Calculations on Cd7S5SeTe [R3m] with PBEsol yield a cell volume per atom of 21.1 Å^3/atom.

With r²SCAN, we obtain for SrSc2S3O [Cmc2_1] a cell volume per atom of 19.6 Å^3/atom.

Calculations on ScCu5Au4 [C2/m] with PBEsol yield a cell volume per atom of 14.6 Å^3/atom.

Calculations on LaScSb [I4/mmm] with PBEsol yield a cell volume per atom of 27.6 Å^3/atom.

Calculations on Kr [Fm-3m] (at 8 gigapascals) with rev-vdW-DF2 yield a cell volume per atom of 28.4 Å^3/atom.

Calculations on Sn2Ge2SSe3 [I4/mmm] with MACE-MPA-0 (machine-learned potential) yield a cell volume per atom of 24.6 Å^3/atom.

Calculations on CH6BF4N3 [R3m] (at 3 gigapascals) with PET-OMat-S+D3(BJ) (machine-learned potential) yield a cell volume per atom of 8.0 Å^3/atom. Experimentally, CH6BF4N3 (R3m) at ambient pressure has a volume of 9.73 Å³/atom (diffraction).

Calculations on ZrHfO4 [R-3m] with MACE-MPA-0 (machine-learned potential) yield a cell volume per atom of 11.2 Å^3/atom.

Calculations on TaNb6MoC4 [P3m1] with PET-OMAD-S (machine-learned potential) yield a cell volume per atom of 13.6 Å^3/atom.

With PET-MAD-S 1.6 (machine-learned potential), we obtain for Ta4Mo3 [I4/mmm] a cell volume per atom of 17.0 Å^3/atom.

With optB88-vdW, we obtain for Hg4Cu3 [I4/mmm] (remark: doubtful: it relaxed to a cell whose proportions differ from the given one's by over 8%) a cell volume per atom of 16.9 Å^3/atom.

With HSE06, we obtain for BaPb2Ta2O8 [R3m] a cell volume per atom of 17.3 Å^3/atom.

Calculations on CeNi2Al3 [P6/mmm] with SevenNet-0 (machine-learned potential) yield a cell volume per atom of 16.2 Å^3/atom.

Calculations on Na3VTe4 [R3m] with sX-LDA yield a cell volume per atom of 28.7 Å^3/atom.

With PBEsol, we obtain for Cs2KAgF6 [Fm-3m] a cell volume per atom of 19.3 Å^3/atom. When it is measured, the volume is 19.31 Å³/atom (diffraction).

Calculations on In2SbAs [P-4m2] (-0.5% axial strain in the [110] direction) with PBEsol yield a cell volume per atom of 31.4 Å^3/atom.

Calculations on Mg3WN4 [C2/m] (+0.5% biaxial strain in the (001) plane) with HSE06 yield a cell volume per atom of 12.1 Å^3/atom.

With PET-OMat-S (machine-learned potential), we obtain for V3Nb2Al [P4/mmm] a cell volume per atom of 15.6 Å^3/atom.

Calculations on CdHgSSe [R3m] with Stillinger-Weber (force field) yield a cell volume per atom of 26.4 Å^3/atom.

Calculations on Ta2Sn [P6_3/mmc] with PBEsol yield a cell volume per atom of 18.5 Å^3/atom.

With PET-OMAD-S (machine-learned potential), we obtain for Ti5Ru6 [Immm] (biaxially strained by +2% in the (100) plane) a cell volume per atom of 15.0 Å^3/atom.

Calculations on AgCu4NiSn2 [Pmm2] with r²SCAN yield a cell volume per atom of 14.6 Å^3/atom.

Calculations on HgTa2O6 [P4_2/mnm] (biaxially strained by -3% in the (001) plane) with SevenNet-l3i5 (machine-learned potential) yield a cell volume per atom of 12.8 Å^3/atom.

With optPBE-vdW, we obtain for TaAu6Ag [C2/m] a cell volume per atom of 18.0 Å^3/atom.